hexagonal close-packed vanadium was studied in GGA-PBEsol (remark: without LO-TO splitting), where its highest phonon wavenumber at q = 0 (without LO–TO splitting) equals 338 cm^-1.
Within optB88-vdW, CsGeSbI6 (P312) (at 4 GPa) (remark: without LO-TO splitting) is found to have a highest phonon wavenumber at q = 0 (without LO–TO splitting) of 178 cm^-1.
AlBN2 (P-4m2) (-0.75% biaxial strain in the (110) plane) was studied in r²SCAN (remark: without LO-TO splitting), where its highest phonon wavenumber at q = 0 (without LO–TO splitting) equals 959 cm^-1.
RhPdCuAl (F-43m) (+1% biaxial strain in the (111) plane) was studied in r²SCAN (remark: without LO-TO splitting), where its highest phonon wavenumber at q = 0 (without LO–TO splitting) equals 294 cm^-1.
L12 ZrAl3 (Pm-3m) (at 3 GPa) was studied in HSE (remark: without LO-TO splitting), where its highest phonon wavenumber at q = 0 (without LO–TO splitting) equals 345 cm^-1.
MoCu3 (Pmmm) was studied in r²SCAN (remark: without LO-TO splitting), where its highest phonon wavenumber at q = 0 (without LO–TO splitting) equals 246 cm^-1.
Sn2Te2SeS (Pm) was studied in GGA-PBEsol (remark: without LO-TO splitting), where its highest phonon wavenumber at q = 0 (without LO–TO splitting) equals 259 cm^-1.
Within PET-MAD-S 1.6 (machine-learned potential), LiN3 (lithium azide) (R-3m) (remark: without LO-TO splitting) is found to have a highest phonon wavenumber at q = 0 (without LO–TO splitting) of 2223 cm^-1. When LiN3 (C2/m) is measured, the highest zone-centre phonon is 2092 cm⁻¹ (infrared-active asymmetric azide stretch).
Within GGA-PBEsol, VZn5 (P2/m) (on the lattice of ZrZn5) (remark: without LO-TO splitting) is found to have a highest phonon wavenumber at q = 0 (without LO–TO splitting) of 207 cm^-1.
Within HSE, InAl2GaBAs5 (Cm) (remark: without LO-TO splitting) is found to have a highest phonon wavenumber at q = 0 (without LO–TO splitting) of 604 cm^-1.
Within MACE-MPA-0+D3(BJ) (machine-learned potential), Hf2ZrSSe5 (Cm) (remark: without LO-TO splitting) is found to have a highest phonon wavenumber at q = 0 (without LO–TO splitting) of 288 cm^-1.
Mn2CoAl (F-43m) (-1% uniaxial strain along [001]) was studied in MACE-MPA-0 (machine-learned potential) (remark: without LO-TO splitting), where its highest phonon wavenumber at q = 0 (without LO–TO splitting) equals 280 cm^-1.
stannite Cu2ZnGeS4 (I-42m) was studied in r²SCAN (remark: without LO-TO splitting), where its highest phonon wavenumber at q = 0 (without LO–TO splitting) equals 372 cm^-1.
MgGa2S3Se (P1) (on the lattice of CdGa2S3Se) was studied in GGA-PBEsol (remark: without LO-TO splitting), where its highest phonon wavenumber at q = 0 (without LO–TO splitting) equals 350 cm^-1.
Within PET-OMat-S (machine-learned potential), ordered ZnS0.4Te0.6 (R3m) (remark: without LO-TO splitting) is found to have a highest phonon wavenumber at q = 0 (without LO–TO splitting) of 303 cm^-1.
Within GGA-PBEsol, IrCuMg4 (P4/mmm) (remark: without LO-TO splitting) is found to have a highest phonon wavenumber at q = 0 (without LO–TO splitting) of 284 cm^-1.
Sr2Cu2Ga (Immm) was studied in PET-OMAD-S (machine-learned potential) (remark: without LO-TO splitting), where its highest phonon wavenumber at q = 0 (without LO–TO splitting) equals 209 cm^-1.
ScAgGa2 (P4/mmm) was studied in HSE (remark: without LO-TO splitting), where its highest phonon wavenumber at q = 0 (without LO–TO splitting) equals 240 cm^-1.
Within BEEF-vdW, AlN (aluminum nitride) (F-43m) (+3.6% shear strain between [001] and [110]) (remark: without LO-TO splitting) is found to have a highest phonon wavenumber at q = 0 (without LO–TO splitting) of 654 cm^-1. When AlN (F-43m) is measured, the highest zone-centre phonon is 646 cm⁻¹ (film, infrared spectroscopic ellipsometry).
Ti3Sn (Pm-3m) (-1.6% biaxial strain in the (001) plane) was studied in GGA-PBEsol (remark: without LO-TO splitting), where its highest phonon wavenumber at q = 0 (without LO–TO splitting) equals 261 cm^-1.
Within r²SCAN, ε-indium(III) sulfide (+0.5% biaxial strain in the (10-10) plane) (remark: without LO-TO splitting) is found to have a highest phonon wavenumber at q = 0 (without LO–TO splitting) of 338 cm^-1. Experimentally, unstrained In2S3 (beta, I41/amd) has a highest zone-centre phonon of 368 cm⁻¹ (300 K, Raman).
ordered KCuSe0.25S0.75 (Imm2) (+2.4% biaxial strain in the (010) plane, other dimensions held) was studied in GGA-PBEsol (remark: without LO-TO splitting), where its highest phonon wavenumber at q = 0 (without LO–TO splitting) equals 286 cm^-1.
Within CHGNet 0.3.0 (machine-learned potential), MgZnPbSnS4 (P2/m) (-1.2% uniaxial strain along [010]) (remark: without LO-TO splitting) is found to have a highest phonon wavenumber at q = 0 (without LO–TO splitting) of 271 cm^-1.
Within GGA-PBEsol, GaAl3N3As (Pm) (-0.8% uniaxial strain along [100]) (remark: without LO-TO splitting) is found to have a highest phonon wavenumber at q = 0 (without LO–TO splitting) of 711 cm^-1.
Within PET-OMat-S (machine-learned potential), NaCdIrH6 (F-43m) (at 2.5 GPa) (remark: without LO-TO splitting) is found to have a highest phonon wavenumber at q = 0 (without LO–TO splitting) of 2072 cm^-1.
Sc3P2Se (Immm) was studied in r²SCAN (remark: without LO-TO splitting), where its highest phonon wavenumber at q = 0 (without LO–TO splitting) equals 334 cm^-1.
Within r²SCAN, stannite-type CCdTS (at 3 GPa) (remark: without LO-TO splitting) is found to have a highest phonon wavenumber at q = 0 (without LO–TO splitting) of 365 cm^-1.
Within rVV10, CO2 (Pnma) (at 1 GPa) (remark: without LO-TO splitting) is found to have a highest phonon wavenumber at q = 0 (without LO–TO splitting) of 2326 cm^-1. When CO2 (alpha-CO2 (cubic), Pa-3) is measured, the highest zone-centre phonon is 2344 cm⁻¹ (film, 65 K, infrared transmission spectroscopy).
BeZn2STe2 (P6_3mc) was studied in HSE (remark: without LO-TO splitting), where its highest phonon wavenumber at q = 0 (without LO–TO splitting) equals 587 cm^-1.
Within MACE-MPA-0 (machine-learned potential), BaCu2SiS4 (I-42m) (remark: without LO-TO splitting) is found to have a highest phonon wavenumber at q = 0 (without LO–TO splitting) of 477 cm^-1.
Within SevenNet-0 (machine-learned potential), Zr3C (Immm) (remark: without LO-TO splitting) is found to have a highest phonon wavenumber at q = 0 (without LO–TO splitting) of 533 cm^-1.
TaC (tantalum monocarbide) (Cmcm) was studied in r²SCAN (remark: without LO-TO splitting), where its highest phonon wavenumber at q = 0 (without LO–TO splitting) equals 604 cm^-1.